Simulation summary

Q: What does GFN1-xTB (tight binding) give for cubic Ti4CN3 (space group Pm-3m, cubic) (at 10 GPa)?
A: The minimum optical phonon frequency ω_min at the Γ point (imaginary modes negative) is 219.4 cm⁻¹.

Q: What does PBEsol give for monoclinic manganese nickel oxide MnNi3O4 (space group P2/m, monoclinic) (+2% biaxial strain in the (001) plane, other dimensions held) (remark: doubtful: differences from other cells or methods may come from unequal k-meshes, smearings or other settings)?
A: The largest local magnetic moment (spin contribution) is 3.729 Bohr magnetons.

Q: What does HSE06 give for tetragonal iron(III) tellurate (Fe2TeO6) (space group P4_2/mnm, tetragonal) (spins alternating (100) planes)?
A: The magnetic moment is 0.00 Bohr magnetons per atom.

Task: estimate the SevenNet-0 (machine-learned potential) result for monoclinic Al2In3BAs6 (space group Cm, monoclinic).
Answer: Debye temperature from elastic constants 248.2 K

Task: estimate the HSE06 result for rhombohedral lead hafnium oxide (PbHfO3) (space group R3m, rhombohedral) (+2% biaxial strain in the (0001) plane).
Answer: calculated band gap Eg 4.07 eV
As measured, unstrained PbHfO3 (perovskite, Pbam) has a band gap of 3.4 eV (optical measurement).

Task: estimate the PBEsol result for orthorhombic Zr2HfSiO8 (space group Pmm2, orthorhombic).
Answer: V/N 10.5 Å³/atom

Task: estimate the HSE06@PBE result for tetragonal ordered Mg0.5Zn0.5O (space group I-42d, tetragonal) (+1% biaxial strain in the (100) plane, other dimensions held).
Answer: calculated band gap Eg 3.72 eV
In the lab, Mg0.5Zn0.5O (alloy) shows a band gap of 4.5 eV (film).

Task: estimate the LDA result for trigonal ordered Al0.5In0.5CuO2 (space group P-3m1, trigonal) (-2.4% biaxial strain in the (0001) plane).
Answer: calculated band gap Eg 0.69 eV

Q: What does PBEsol give for BaPbZr2O6 (space group Pmm2) (+3% biaxial strain in the (100) plane)?
A: The longest O bond length in the first coordination shell is 2.342 Å and the strain along the (100) plane normal is -1.869 %.

Q: What does PBEsol give for HfZrVSe6 (space group P3m1)?
A: The magnetic moment is 0.12 Bohr magnetons per atom.

Q: What does PBE give for trigonal magnesium tin zinc oxide MgSnZn4O6 (space group P3m1, trigonal)?
A: The V/N is 13.3 Å³/atom.

Task: estimate the LDA result for CdSe (space group Fm-3m).
Answer: bulk modulus B 79 GPa
When CdSe (Fm-3m) is measured, the bulk modulus is 74 GPa (6-coordinate, high-pressure phase).

Task: estimate the GFN1-xTB (tight binding) result for PbSi7C8 (space group P3m1) (at 4 GPa).
Answer: calculated lowest direct band-gap energy E_dir 2.389 eV

Q: What does PBE give for orthorhombic niobia (Nb2O5) (space group Pmm2, orthorhombic) (+4.5% biaxial strain in the (001) plane, other dimensions held)?
A: The hole effective mass mh* harmonically averaged over directions is 2.000 mₑ, the energy difference ΔE with respect to the unstrained lattice is 57.38 meV/atom and the average in-plane stress (tensile positive) is 15.15 GPa.

Q: What does PBE give for tetragonal barium hafnium lead oxide Ba2HfPbO6 (space group P4/mmm, tetragonal)?
A: The cell length a is 4.271 Å, the cell parameter along the c axis is 8.524 Å, the density is 8.076 g/cc, the average nearest-neighbor distance ⟨dNN⟩ is 2.288 Å, the smallest first-neighbour distance of barium is 3.000 Å and the longest Ba bond length in the first coordination shell is 3.034 Å.

Task: estimate the PBE result for stishovite (silicon dioxide) (space group P4_2/mnm, tetragonal).
Answer: ΔEf -2.59 eV/atom
As measured, it has a formation enthalpy of -874.4 kJ/mol (stishovite, 298 K).